Relaxed structures from a DFT study of Rh on Ge's site in GeSe2 (I-42d)

They can include metastable forms and reference structures, such as a clean host or a free molecule. Learned potentials proposed many of the starting structures, and made any amorphous part.

A periodic cell (Ge15RhSe32, charge -1), relaxed in r2SCAN+rVV10 with forces of up to 0.11 eV/Å left:
48
Lattice="-11.5864 0 0 0 -11.5864 0 -5.7932 -5.7932 9.6418" pbc="T T T"
Ge -5.776 -11.582 0.019
Ge -5.792 -5.799 0.026
Ge -0.004 -5.796 0.001
Se -10.266 -10.273 1.031
Se -1.341 -1.298 1.029
Se -7.248 -7.25 1.218
Se -1.444 -7.22 1.228
Se -10.16 -4.366 1.223
Se -4.337 -4.352 1.216
Se -7.194 -1.448 1.248
Se -4.374 -10.135 1.271
Ge -11.573 -8.771 2.315
Ge -11.622 -2.809 2.299
Ge -5.751 -2.889 2.446
Ge -5.831 -8.704 2.458
Se -10.102 -13.012 3.512
Se -13.054 -10.165 3.555
Se -10.156 -7.307 3.567
Se -4.367 -7.269 3.649
Se -13.026 -4.279 3.566
Se -7.204 -4.32 3.646
Se -4.294 -13.064 3.668
Se -7.303 -10.122 3.67
Ge -14.436 -8.7 4.797
Ge -8.734 -2.884 4.776
Ge -8.704 -8.645 4.876
Ge -14.469 -2.942 4.888
Se -12.975 -7.231 5.928
Se -10.206 -4.359 5.895
Se -7.29 -13.06 6.033
Se -4.299 -10.123 6.03
Se -13.024 -13.057 6.077
Se -10.141 -10.115 6.075
Se -7.288 -7.15 6.075
Se -4.299 -4.426 6.103
Ge -14.477 -11.593 7.245
Ge -8.695 -11.585 7.244
Ge -14.422 -5.916 7.291
Ge -8.748 -5.65 7.261
Se -12.989 -15.961 8.419
Se -15.948 -13.033 8.422
Se -7.225 -10.144 8.421
Se -10.15 -7.202 8.412
Se -10.123 -13.028 8.473
Se -13.045 -10.154 8.476
Se -7.533 -15.786 8.635
Se -15.636 -7.349 8.682
Rh -5.806 -5.781 9.242

A periodic cell (Ge15RhSe32, charge -1, atomic moments summing to 1.6 μB), relaxed in r2SCAN+rVV10 with forces of up to 0.12 eV/Å left:
48
Lattice="-11.5864 0 0 0 -11.5864 0 -5.7932 -5.7932 9.6418" pbc="T T T"
Ge -5.782 -11.582 0.038
Ge -5.795 -5.792 0.014
Se -10.102 -9.979 0.953
Se -1.507 -1.529 1.027
Se -7.234 -7.253 1.211
Se -1.44 -7.201 1.225
Se -10.183 -4.365 1.199
Se -4.355 -4.339 1.211
Se -4.345 -10.152 1.267
Se -7.225 -1.434 1.254
Ge -11.514 -8.696 2.314
Ge -11.698 -2.9 2.32
Ge -5.79 -8.684 2.438
Ge -5.789 -2.897 2.437
Se -10.188 -13.053 3.501
Se -12.99 -10.144 3.521
Se -4.306 -7.26 3.613
Se -10.156 -7.24 3.629
Se -13.036 -4.366 3.646
Se -7.255 -4.322 3.628
Se -4.315 -13.091 3.665
Se -7.254 -10.079 3.677
Ge -14.392 -8.7 4.774
Ge -8.767 -2.88 4.773
Ge -8.697 -8.624 4.872
Ge -14.486 -2.97 4.884
Se -13.037 -13.057 6.04
Se -7.298 -13.053 5.989
Se -10.144 -10.124 6.027
Se -4.285 -10.108 5.984
Se -12.974 -7.235 5.973
Se -10.181 -4.339 5.983
Se -7.263 -7.189 6.103
Se -4.332 -4.399 6.124
Ge -14.476 -11.582 7.21
Ge -8.704 -11.588 7.208
Ge -14.448 -5.892 7.292
Ge -8.709 -5.689 7.29
Se -12.996 -15.964 8.434
Se -15.941 -13.023 8.387
Se -7.232 -10.154 8.381
Se -10.166 -7.205 8.417
Se -10.131 -13.019 8.452
Se -13.044 -10.152 8.457
Se -7.355 -15.889 8.614
Se -15.777 -7.307 8.606
Ge -5.804 -11.594 9.611
Rh -5.776 -5.808 9.603

A periodic cell (Ge15RhSe32, charge +1), relaxed in r2SCAN+rVV10:
48
Lattice="-11.5864 0 0 0 -11.5864 0 -5.7932 -5.7932 9.6418" pbc="T T T"
Ge -5.8 -5.796 0.003
Ge -0.004 -5.791 0.004
Se -10.177 -10.149 1.145
Se -4.343 -10.159 1.214
Se -7.236 -7.256 1.206
Se -1.452 -7.265 1.188
Se -10.146 -4.322 1.183
Se -4.361 -4.34 1.201
Se -7.25 -1.431 1.193
Se -1.422 -1.437 1.154
Ge -11.602 -8.685 2.431
Ge -5.786 -8.693 2.405
Ge -11.581 -2.906 2.423
Ge -5.798 -2.877 2.391
Se -10.129 -13.028 3.601
Se -4.287 -13.033 3.557
Se -13.025 -10.15 3.631
Se -7.263 -10.12 3.603
Se -4.332 -7.263 3.612
Se -10.146 -7.247 3.612
Se -13.037 -4.352 3.607
Se -7.223 -4.309 3.624
Ge -8.694 -14.47 4.822
Ge -14.476 -8.701 4.828
Ge -8.687 -8.676 4.83
Ge -2.903 -2.907 4.814
Se -13.05 -13.049 6.028
Se -10.122 -10.144 6.021
Se -13.016 -7.244 6.011
Se -7.243 -7.209 6.013
Se -10.157 -4.327 6.019
Se -4.353 -4.35 6.018
Se -7.238 -13.085 6.083
Se -4.346 -10.109 6.063
Ge -14.49 -11.601 7.233
Ge -8.681 -11.58 7.236
Ge -14.457 -5.785 7.198
Ge -8.715 -5.779 7.204
Se -13.045 -15.937 8.448
Se -15.957 -13.034 8.432
Se -10.132 -13.014 8.438
Se -13.043 -10.162 8.435
Se -7.231 -10.136 8.44
Se -7.244 -15.954 8.508
Se -15.929 -7.212 8.453
Se -10.108 -7.23 8.453
Ge -11.585 -5.793 9.64
Rh -5.789 -5.803 9.622

A periodic cell (Ge15RhSe32, charge +1, atomic moments summing to 1.5 μB), relaxed in r2SCAN+rVV10:
48
Lattice="-11.5864 0 0 0 -11.5864 0 -5.7932 -5.7932 9.6418" pbc="T T T"
Ge -5.794 -11.577 0.012
Ge -11.583 -5.795 0
Se -10.2 -10.24 1.13
Se -1.393 -1.342 1.117
Se -7.229 -7.266 1.198
Se -1.448 -7.27 1.181
Se -10.145 -4.327 1.186
Se -4.376 -4.341 1.198
Se -7.244 -1.417 1.227
Se -4.343 -10.171 1.253
Ge -11.589 -8.705 2.395
Ge -5.786 -8.687 2.426
Ge -11.595 -2.878 2.376
Ge -5.798 -2.886 2.415
Se -10.14 -13.019 3.583
Se -4.296 -13.048 3.592
Se -12.997 -10.157 3.636
Se -7.258 -10.114 3.634
Se -10.125 -7.265 3.575
Se -4.321 -7.257 3.614
Se -13.052 -4.331 3.561
Se -7.228 -4.325 3.635
Ge -14.452 -8.694 4.82
Ge -8.676 -8.654 4.849
Ge -8.727 -2.899 4.805
Ge -2.912 -2.932 4.832
Se -10.216 -4.356 5.942
Se -13.054 -13.063 6.031
Se -10.112 -10.139 6.022
Se -4.327 -10.107 6.042
Se -12.98 -7.23 5.978
Se -4.344 -4.4 6.048
Se -7.269 -13.116 6.086
Se -7.257 -7.166 6.057
Ge -14.486 -11.596 7.226
Ge -8.686 -11.582 7.244
Ge -14.415 -5.816 7.227
Ge -8.772 -5.738 7.217
Se -15.95 -13.031 8.423
Se -10.129 -13.024 8.447
Se -13.043 -10.156 8.431
Se -7.217 -10.14 8.428
Se -13.028 -15.917 8.453
Se -10.131 -7.229 8.461
Se -7.409 -15.872 8.568
Se -15.747 -7.257 8.595
Rh -5.797 -5.776 9.469
Ge -11.599 -11.592 9.635

A periodic cell (Ge15RhSe32, charge +3, atomic moments summing to 1.4 μB), relaxed in r2SCAN+rVV10 with forces of up to 0.20 eV/Å left:
48
Lattice="-11.5864 0 0 0 -11.5864 0 -5.7932 -5.7932 9.6418" pbc="T T T"
Ge -5.788 -11.567 0.073
Ge -11.594 -5.794 0.107
Ge -5.789 -5.781 0.178
Se -0.982 -0.733 0.745
Se -10.665 -10.887 0.763
Se -4.311 -10.185 1.28
Se -7.189 -7.303 1.35
Se -1.395 -7.321 1.304
Se -10.238 -4.281 1.326
Se -4.38 -4.273 1.342
Se -7.262 -1.372 1.278
Ge -11.552 -8.905 2.311
Ge -11.673 -2.665 2.297
Ge -5.697 -8.721 2.522
Ge -5.871 -2.836 2.51
Se -9.946 -7.541 3.429
Se -13.24 -4.056 3.463
Se -10.232 -12.847 3.583
Se -12.917 -10.319 3.645
Se -4.15 -7.294 3.613
Se -7.378 -4.282 3.614
Se -4.529 -12.952 3.849
Se -7.011 -10.188 3.879
Ge -8.921 -2.872 4.729
Ge -14.249 -8.719 4.793
Ge -3.076 -14.403 4.981
Ge -8.528 -8.766 4.962
Se -10.478 -4.351 5.724
Se -12.682 -7.225 5.768
Se -7.268 -6.806 6.032
Se -4.362 -4.816 6.062
Se -7.418 -13.253 6.182
Se -13.113 -13.103 6.189
Se -10.056 -10.114 6.154
Se -4.181 -9.976 6.182
Ge -14.184 -6.053 7.14
Ge -8.975 -5.513 7.112
Ge -14.435 -11.562 7.421
Ge -8.725 -11.619 7.4
Rh -5.772 -5.773 8.117
Se -7.505 -15.591 8.225
Se -15.646 -7.557 8.244
Se -13.15 -16.021 8.525
Se -15.933 -13.021 8.545
Se -7.215 -10.158 8.505
Se -10.016 -7.111 8.511
Se -10.155 -13.038 8.611
Se -13.006 -10.122 8.606

A periodic cell (Ge15RhSe32, charge -3), relaxed in r2SCAN+rVV10 with forces of up to 0.10 eV/Å left:
48
Lattice="-11.5864 0 0 0 -11.5864 0 -5.7932 -5.7932 9.6418" pbc="T T T"
Ge -5.783 -5.697 0.068
Se -10.259 -10.194 0.867
Se -4.36 -10.001 1.061
Se -1.268 -1.271 1.094
Se -7.271 -7.177 1.201
Se -1.456 -7.239 1.162
Se -10.174 -4.454 1.298
Se -4.282 -4.33 1.29
Se -7.081 -1.402 1.264
Ge -11.607 -8.848 2.219
Ge -11.671 -2.825 2.344
Ge -5.884 -8.729 2.36
Ge -5.589 -2.733 2.523
Se -10.038 -13.01 3.449
Se -13.116 -10.22 3.451
Se -10.22 -7.394 3.528
Se -4.382 -7.311 3.533
Se -7.332 -10.154 3.6
Se -4.139 -12.932 3.665
Se -7.075 -4.214 3.669
Se -13.002 -4.149 3.712
Ge -2.866 -8.724 4.709
Ge -8.699 -14.439 4.756
Ge -8.718 -8.677 4.838
Ge -14.544 -14.506 5.227
Se -13.067 -7.145 5.77
Se -10.168 -4.387 5.807
Se -12.926 -12.751 5.976
Se -10.152 -10.153 6.044
Se -7.241 -7.161 5.971
Se -7.282 -13.042 6.062
Se -4.283 -10.031 6.073
Se -4.9 -4.92 6.916
Ge -8.733 -5.7 7.185
Ge -8.685 -11.555 7.261
Ge -14.388 -11.481 7.253
Ge -14.561 -6.164 7.379
Se -13.081 -16.08 8.312
Se -10.213 -7.245 8.264
Se -15.874 -12.996 8.356
Se -7.192 -10.125 8.434
Se -10.117 -12.955 8.523
Se -13.05 -10.016 8.584
Se -7.623 -15.91 8.662
Se -15.541 -7.572 8.944
Rh -5.694 -5.87 9.068
Ge -17.346 -11.614 9.631
Ge -11.535 -5.776 9.559

A periodic cell (Ge15RhSe32, charge -3, atomic moments summing to 1.6 μB), relaxed in r2SCAN+rVV10 with forces of up to 0.11 eV/Å left:
48
Lattice="-11.5864 0 0 0 -11.5864 0 -5.7932 -5.7932 9.6418" pbc="T T T"
Ge -5.789 -5.717 0.05
Se -1.29 -1.344 0.932
Se -10.181 -10.151 1.031
Se -4.35 -10.012 1.101
Se -1.42 -7.261 1.15
Se -7.265 -7.205 1.184
Se -10.201 -4.459 1.305
Se -4.311 -4.338 1.284
Se -7.107 -1.399 1.26
Ge -11.514 -8.763 2.277
Ge -11.701 -2.81 2.298
Ge -5.869 -8.718 2.382
Ge -5.627 -2.75 2.511
Se -10.065 -13.013 3.427
Se -13.053 -10.171 3.461
Se -4.37 -7.29 3.55
Se -7.309 -10.132 3.642
Se -10.208 -7.274 3.636
Se -4.169 -12.947 3.651
Se -7.104 -4.231 3.669
Se -13.041 -4.148 3.676
Ge -2.851 -8.721 4.706
Ge -8.733 -2.858 4.747
Ge -8.728 -8.652 4.839
Ge -14.594 -14.536 5.187
Se -13.045 -7.166 5.787
Se -10.185 -4.372 5.836
Se -7.3 -13.033 6.021
Se -12.964 -12.83 5.982
Se -10.147 -10.144 6.036
Se -4.282 -10.068 6.02
Se -7.273 -7.198 6.026
Se -4.854 -4.969 6.889
Ge -8.688 -11.559 7.249
Ge -14.397 -11.498 7.232
Ge -8.743 -5.696 7.212
Ge -14.505 -6.183 7.413
Se -13.058 -16.065 8.328
Se -15.893 -12.986 8.345
Se -10.216 -7.25 8.293
Se -7.206 -10.112 8.409
Se -10.111 -12.97 8.512
Se -7.602 -15.89 8.641
Se -13.064 -10.039 8.571
Se -15.54 -7.589 8.922
Rh -5.642 -5.807 9.048
Ge -5.78 -11.599 9.61
Ge -11.533 -5.772 9.58

A periodic cell (Ge15RhSe32, charge -2, atomic moments summing to 0.7 μB), relaxed in r2SCAN+rVV10 with forces of up to 0.11 eV/Å left:
48
Lattice="-11.5864 0 0 0 -11.5864 0 -5.7932 -5.7932 9.6418" pbc="T T T"
Ge -5.787 -5.716 0.053
Se -10.227 -10.189 0.951
Se -1.234 -1.235 0.988
Se -4.331 -10.01 1.114
Se -1.481 -7.26 1.155
Se -7.265 -7.196 1.191
Se -10.215 -4.445 1.315
Se -4.311 -4.334 1.285
Se -7.099 -1.383 1.276
Ge -11.617 -8.813 2.251
Ge -11.68 -2.789 2.325
Ge -5.866 -8.715 2.372
Ge -5.648 -2.776 2.516
Se -10.064 -13 3.47
Se -13.096 -10.221 3.482
Se -10.205 -7.359 3.523
Se -7.318 -10.151 3.597
Se -4.367 -7.305 3.56
Se -4.213 -12.95 3.674
Se -13.046 -4.152 3.664
Se -7.118 -4.248 3.676
Ge -2.859 -8.729 4.729
Ge -8.721 -14.446 4.766
Ge -8.729 -8.685 4.811
Ge -14.603 -14.525 5.148
Se -12.997 -7.182 5.767
Se -10.179 -4.376 5.852
Se -7.303 -13.022 6.037
Se -13.002 -12.859 6.014
Se -10.158 -10.129 6.042
Se -7.275 -7.19 5.96
Se -4.299 -10.025 6.083
Se -4.777 -4.929 6.865
Ge -8.726 -5.712 7.193
Ge -14.427 -11.498 7.262
Ge -8.699 -11.546 7.251
Ge -14.431 -6.171 7.377
Se -13.027 -16.071 8.336
Se -10.186 -7.246 8.311
Se -15.912 -12.977 8.386
Se -7.218 -10.108 8.431
Se -10.133 -12.964 8.488
Se -7.569 -15.887 8.615
Se -13.052 -10.043 8.557
Se -15.515 -7.554 8.906
Rh -5.585 -5.787 9.048
Ge -5.809 -11.595 9.639
Ge -11.501 -5.777 9.604

A periodic cell (Ge15RhSe32, atomic moments summing to 0.8 μB), relaxed in r2SCAN+rVV10 with forces of up to 0.18 eV/Å left:
48
Lattice="-11.5864 0 0 0 -11.5864 0 -5.7932 -5.7932 9.6418" pbc="T T T"
Ge -5.786 -11.582 0.026
Ge -5.794 -5.795 0.009
Se -10.217 -10.202 1.087
Se -1.386 -1.375 1.079
Se -7.219 -7.255 1.22
Se -1.435 -7.246 1.204
Se -10.168 -4.344 1.204
Se -4.364 -4.344 1.22
Se -7.219 -1.436 1.243
Se -4.355 -10.157 1.263
Ge -11.582 -8.734 2.375
Ge -5.786 -2.892 2.444
Ge -11.61 -2.847 2.36
Ge -5.794 -8.696 2.452
Se -10.129 -13.006 3.556
Se -4.315 -13.043 3.634
Se -13.03 -10.166 3.594
Se -10.132 -7.272 3.561
Se -4.337 -7.252 3.635
Se -13.042 -4.319 3.564
Se -7.233 -4.331 3.639
Se -7.253 -10.128 3.661
Ge -14.442 -8.697 4.806
Ge -8.694 -8.662 4.84
Ge -14.482 -2.925 4.837
Ge -8.731 -2.882 4.789
Se -10.204 -4.341 5.937
Se -7.289 -13.061 6.041
Se -10.128 -10.126 6.041
Se -4.299 -10.122 6.037
Se -12.973 -7.241 5.956
Se -13.048 -13.06 6.052
Se -7.296 -7.17 6.058
Se -4.292 -4.405 6.07
Ge -8.699 -11.582 7.247
Ge -8.772 -5.709 7.238
Ge -14.48 -11.598 7.25
Ge -14.4 -5.858 7.256
Se -13.002 -15.937 8.444
Se -15.948 -13.041 8.428
Se -7.235 -10.135 8.424
Se -10.146 -7.221 8.445
Se -7.414 -15.85 8.542
Se -10.136 -13.031 8.454
Se -13.037 -10.15 8.452
Se -15.741 -7.301 8.564
Rh -5.798 -5.787 9.41
Ge -5.801 -11.586 9.628

A periodic cell (Ge15RhSe32, atomic moments summing to 2.3 μB), relaxed in r2SCAN+rVV10:
48
Lattice="-11.5864 0 0 0 -11.5864 0 -5.7932 -5.7932 9.6418" pbc="T T T"
Ge -5.787 -11.578 0.039
Ge -5.799 -5.797 0.016
Se -10.131 -10.025 1.021
Se -1.477 -1.522 1.05
Se -7.229 -7.261 1.216
Se -1.457 -7.217 1.182
Se -10.16 -4.362 1.176
Se -4.367 -4.343 1.22
Se -7.232 -1.429 1.247
Se -4.348 -10.165 1.282
Ge -11.553 -8.659 2.344
Ge -11.657 -2.934 2.345
Ge -5.785 -8.681 2.45
Ge -5.796 -2.894 2.441
Se -10.19 -13.049 3.521
Se -4.299 -13.07 3.632
Se -12.983 -10.139 3.552
Se -4.307 -7.252 3.625
Se -10.154 -7.223 3.619
Se -13.041 -4.384 3.626
Se -7.249 -4.326 3.642
Se -7.254 -10.096 3.667
Ge -14.404 -8.693 4.79
Ge -8.767 -2.89 4.782
Ge -8.7 -8.634 4.851
Ge -14.48 -2.955 4.85
Se -13.031 -13.062 6.025
Se -7.304 -13.075 6.013
Se -10.142 -10.125 6.015
Se -4.287 -10.108 6.004
Se -12.976 -7.237 5.999
Se -10.191 -4.348 5.989
Se -7.278 -7.183 6.082
Se -4.321 -4.396 6.087
Ge -14.47 -11.597 7.208
Ge -8.707 -11.578 7.212
Ge -14.421 -5.84 7.275
Ge -8.736 -5.721 7.277
Se -12.991 -15.931 8.445
Se -15.957 -13.033 8.375
Se -7.219 -10.143 8.376
Se -10.156 -7.222 8.449
Se -10.126 -13.013 8.454
Se -13.048 -10.165 8.454
Se -7.324 -15.889 8.566
Se -15.799 -7.267 8.582
Ge -5.798 -11.592 9.601
Rh -5.786 -5.8 9.604

A periodic cell (Ge15RhSe32, charge +2, atomic moments summing to 0.7 μB), relaxed in r2SCAN+rVV10 with forces of up to 0.11 eV/Å left:
48
Lattice="-11.5864 0 0 0 -11.5864 0 -5.7932 -5.7932 9.6418" pbc="T T T"
Ge -11.582 -5.791 0.002
Se -10.181 -10.205 1.199
Se -4.351 -10.16 1.205
Se -7.229 -7.257 1.199
Se -1.447 -7.298 1.164
Se -10.137 -4.308 1.17
Se -4.371 -4.339 1.196
Se -7.252 -1.423 1.184
Se -1.416 -1.408 1.183
Ge -5.786 -8.688 2.407
Ge -11.566 -2.919 2.443
Ge -5.8 -2.869 2.386
Ge -11.611 -8.677 2.465
Se -4.273 -13.015 3.535
Se -10.145 -13.01 3.624
Se -7.276 -10.126 3.588
Se -4.323 -7.258 3.605
Se -10.149 -7.23 3.617
Se -13.05 -4.363 3.589
Se -7.217 -4.309 3.625
Se -12.997 -10.178 3.672
Ge -8.693 -14.47 4.816
Ge -14.473 -8.704 4.819
Ge -8.684 -8.671 4.825
Ge -2.908 -2.903 4.798
Se -13.064 -13.052 6.027
Se -10.1 -10.151 6.02
Se -13.018 -7.247 6.017
Se -7.236 -7.187 5.994
Se -4.367 -4.362 5.981
Se -10.16 -4.323 6.015
Se -7.241 -13.118 6.12
Se -4.34 -10.098 6.072
Ge -14.493 -11.603 7.247
Ge -14.454 -5.769 7.173
Ge -8.73 -5.791 7.198
Ge -8.673 -11.577 7.262
Se -15.955 -13.047 8.441
Se -10.124 -13.024 8.448
Se -13.044 -10.153 8.428
Se -7.216 -10.118 8.449
Se -15.97 -7.209 8.408
Se -7.213 -15.95 8.493
Se -13.08 -15.919 8.46
Se -10.098 -7.24 8.47
Ge -11.597 -11.587 9.633
Ge -11.593 -5.787 9.626
Rh -5.784 -5.804 9.624

A periodic cell (Ge15RhSe32, charge -5), relaxed in r2SCAN+rVV10 with forces of up to 0.11 eV/Å left:
48
Lattice="-11.5864 0 0 0 -11.5864 0 -5.7932 -5.7932 9.6418" pbc="T T T"
Ge -5.797 -5.765 0.054
Se -10.326 -10.323 0.993
Se -1.369 -1.351 0.95
Se -1.468 -7.257 1.112
Se -4.351 -10.053 1.174
Se -7.279 -7.219 1.214
Se -10.21 -4.402 1.15
Se -4.28 -4.38 1.248
Se -7.084 -1.461 1.254
Ge -11.557 -8.822 2.206
Ge -11.702 -2.789 2.209
Ge -5.939 -8.811 2.423
Ge -5.591 -2.802 2.5
Se -10.034 -13.051 3.37
Se -13.151 -10.132 3.467
Se -10.284 -7.397 3.528
Se -7.421 -10.179 3.56
Se -4.505 -7.303 3.607
Se -7.081 -4.283 3.635
Se -12.93 -4.161 3.638
Se -4.162 -13.007 3.682
Ge -2.884 -8.641 4.726
Ge -8.743 -2.934 4.696
Ge -8.597 -8.499 4.987
Ge -14.492 -14.579 5.168
Se -10.1 -4.586 5.704
Se -13.086 -7.035 5.757
Se -12.937 -12.773 5.95
Se -10.19 -10.229 5.895
Se -7.362 -13.113 6.022
Se -4.28 -10.04 6.043
Se -6.824 -7.068 6.913
Se -4.725 -4.58 6.989
Ge -8.796 -11.586 7.166
Ge -14.4 -11.493 7.226
Ge -8.641 -5.674 7.29
Ge -14.503 -5.967 7.407
Se -15.897 -12.994 8.333
Se -7.261 -10.177 8.329
Se -10.216 -7.229 8.281
Se -12.93 -15.985 8.366
Se -10.151 -13.023 8.504
Se -13.043 -10.055 8.565
Se -7.674 -15.771 8.741
Se -15.485 -7.46 8.851
Rh -5.813 -5.846 8.856
Ge -5.826 -11.617 9.573
Ge -11.506 -5.793 9.604

A periodic cell (Ge15RhSe32, charge -4, atomic moments summing to 0.7 μB), relaxed in r2SCAN+rVV10:
48
Lattice="-11.5864 0 0 0 -11.5864 0 -5.7932 -5.7932 9.6418" pbc="T T T"
Ge -5.804 -5.78 0.075
Se -10.296 -10.297 0.908
Se -1.353 -1.31 0.929
Se -4.39 -10.052 1.179
Se -7.3 -7.214 1.245
Se -1.441 -7.237 1.18
Se -10.217 -4.402 1.184
Se -4.285 -4.376 1.249
Se -7.085 -1.453 1.242
Ge -11.527 -8.836 2.209
Ge -11.71 -2.773 2.217
Ge -5.954 -8.791 2.449
Ge -5.599 -2.808 2.495
Se -10.05 -13.017 3.346
Se -13.112 -10.167 3.441
Se -10.211 -7.441 3.568
Se -4.438 -7.32 3.569
Se -7.126 -4.26 3.612
Se -12.965 -4.142 3.647
Se -4.182 -13.018 3.711
Se -7.375 -10.163 3.674
Ge -2.854 -8.687 4.708
Ge -8.754 -2.883 4.684
Ge -8.658 -8.59 5.111
Ge -14.483 -14.549 5.201
Se -10.134 -4.507 5.713
Se -13.044 -7.094 5.754
Se -10.252 -10.308 5.933
Se -7.356 -13.098 6.02
Se -12.92 -12.777 5.975
Se -4.273 -10.063 6.02
Se -6.81 -6.892 6.711
Se -4.742 -4.711 6.799
Ge -8.803 -11.621 7.204
Ge -14.401 -11.495 7.235
Ge -8.659 -5.547 7.286
Ge -14.493 -6.065 7.373
Se -12.985 -16.027 8.332
Se -15.904 -12.995 8.336
Se -7.274 -10.181 8.345
Se -10.147 -7.178 8.264
Se -10.13 -13.05 8.566
Se -13.058 -10.07 8.592
Se -7.64 -15.714 8.767
Se -15.537 -7.5 8.832
Rh -5.815 -5.832 8.851
Ge -5.819 -11.609 9.586
Ge -11.518 -5.793 9.593

A periodic cell (Ge15RhSe32, atomic moments summing to 0.8 μB), relaxed in r2SCAN+rVV10 with forces of up to 0.11 eV/Å left:
48
Lattice="-11.5864 0 0 0 -11.5864 0 -5.7932 -5.7932 9.6418" pbc="T T T"
Rh -11.558 -11.527 0.002
Ge -5.792 -5.79 0.017
Se -1.515 -1.365 1.048
Se -10.048 -10.114 1.097
Se -4.323 -10.139 1.222
Se -7.222 -7.253 1.225
Se -1.4 -7.257 1.169
Se -10.174 -4.27 1.153
Se -4.353 -4.33 1.208
Se -7.215 -1.414 1.176
Ge -11.668 -2.818 2.308
Ge -11.507 -8.689 2.356
Ge -5.765 -8.69 2.425
Ge -5.781 -2.852 2.4
Se -10.149 -13.015 3.525
Se -4.315 -12.998 3.589
Se -12.982 -10.118 3.566
Se -7.202 -10.141 3.638
Se -10.104 -7.251 3.608
Se -4.305 -7.243 3.603
Se -13.042 -4.295 3.562
Se -7.229 -4.3 3.588
Ge -2.898 -14.463 4.799
Ge -14.405 -8.663 4.791
Ge -8.656 -8.692 4.818
Ge -8.751 -2.899 4.758
Se -10.185 -4.383 5.923
Se -7.301 -13.119 6.05
Se -13.027 -13.014 5.995
Se -10.122 -10.152 5.99
Se -4.28 -10.062 6.033
Se -12.97 -7.187 5.967
Se -7.244 -7.229 6.029
Se -4.313 -4.318 6.036
Ge -14.461 -11.573 7.211
Ge -8.703 -11.595 7.219
Ge -8.723 -5.769 7.183
Ge -14.397 -5.74 7.21
Se -12.935 -15.871 8.388
Se -15.949 -12.998 8.388
Se -7.231 -10.144 8.381
Se -10.146 -7.225 8.401
Se -7.303 -15.96 8.46
Se -10.125 -13.021 8.465
Se -13.032 -10.15 8.454
Se -15.756 -7.109 8.565
Ge -11.558 -17.347 9.621
Ge -5.789 -11.558 9.616

A periodic cell (Ge15RhSe32, charge -1), relaxed in r2SCAN+rVV10 with forces of up to 0.16 eV/Å left:
48
Lattice="-11.5864 0 0 0 -11.5864 0 -5.7932 -5.7932 9.6418" pbc="T T T"
Ge -5.778 -5.793 0.05
Ge -5.781 -11.596 0.077
Se -1.313 -1.276 0.948
Se -10.302 -10.288 0.962
Se -7.22 -7.263 1.236
Se -1.458 -7.209 1.215
Se -10.173 -4.368 1.224
Se -4.363 -10.18 1.341
Se -4.329 -4.365 1.265
Se -7.2 -1.486 1.274
Ge -11.594 -8.787 2.264
Ge -11.627 -2.776 2.263
Ge -5.811 -8.71 2.486
Ge -5.756 -2.908 2.492
Se -10.107 -12.995 3.481
Se -13.046 -10.169 3.541
Se -10.151 -7.336 3.506
Se -13.022 -4.237 3.546
Se -4.325 -13.062 3.717
Se -7.267 -10.131 3.713
Se -4.341 -7.274 3.665
Se -7.226 -4.337 3.68
Ge -14.396 -8.694 4.809
Ge -8.766 -2.882 4.769
Ge -14.467 -14.523 4.907
Ge -8.733 -8.666 4.859
Se -12.917 -7.196 5.887
Se -10.263 -4.347 5.877
Se -7.32 -13.038 6.009
Se -4.258 -10.113 6.046
Se -13.008 -13.072 6.11
Se -10.173 -10.107 6.083
Se -7.351 -7.138 6.058
Se -4.252 -4.423 6.161
Ge -8.718 -11.58 7.244
Ge -8.805 -5.632 7.244
Ge -14.453 -11.591 7.27
Ge -14.37 -5.934 7.304
Se -15.953 -13.031 8.42
Se -7.243 -10.134 8.413
Se -12.984 -15.972 8.475
Se -7.508 -15.774 8.537
Se -10.123 -13.029 8.488
Se -13.035 -10.147 8.505
Se -10.141 -7.189 8.456
Se -15.634 -7.367 8.636
Rh -5.805 -5.781 9.139
Ge -5.806 -11.579 9.627

A periodic cell (Ge15RhSe32, charge -3), relaxed in r2SCAN+rVV10 with forces of up to 0.20 eV/Å left:
48
Lattice="-11.5864 0 0 0 -11.5864 0 -5.7932 -5.7932 9.6418" pbc="T T T"
Ge -5.802 -5.782 0.096
Se -10.287 -10.305 0.867
Se -1.325 -1.26 0.916
Se -4.448 -10.057 1.152
Se -1.408 -7.238 1.239
Se -10.218 -4.411 1.239
Se -7.082 -1.46 1.211
Se -7.314 -7.198 1.273
Se -4.28 -4.372 1.263
Ge -11.517 -8.862 2.242
Ge -11.693 -2.749 2.24
Ge -5.966 -8.769 2.459
Ge -5.598 -2.802 2.49
Se -10.05 -12.965 3.338
Se -13.091 -10.234 3.423
Se -4.364 -7.345 3.514
Se -10.159 -7.469 3.602
Se -7.165 -4.227 3.582
Se -4.203 -13.011 3.739
Se -13 -4.098 3.66
Se -7.328 -10.126 3.774
Ge -2.838 -8.751 4.684
Ge -8.751 -2.825 4.677
Ge -14.509 -14.532 5.241
Ge -8.673 -8.607 5.199
Se -10.144 -4.426 5.732
Se -13.031 -7.162 5.753
Se -7.345 -13.061 6.019
Se -12.92 -12.8 6.008
Se -10.262 -10.317 5.986
Se -4.265 -10.094 6.01
Se -6.797 -6.791 6.456
Se -4.846 -4.886 6.608
Ge -8.798 -11.632 7.25
Ge -14.396 -11.502 7.259
Ge -14.526 -6.178 7.331
Ge -8.636 -5.447 7.265
Se -10.08 -7.12 8.222
Se -13.078 -16.076 8.268
Se -15.899 -13.002 8.36
Se -7.274 -10.182 8.388
Se -10.118 -13.063 8.61
Se -13.068 -10.077 8.621
Se -7.594 -15.664 8.772
Se -15.585 -7.545 8.838
Rh -5.794 -5.814 8.884
Ge -11.549 -5.793 9.548
Ge -5.805 -11.61 9.612
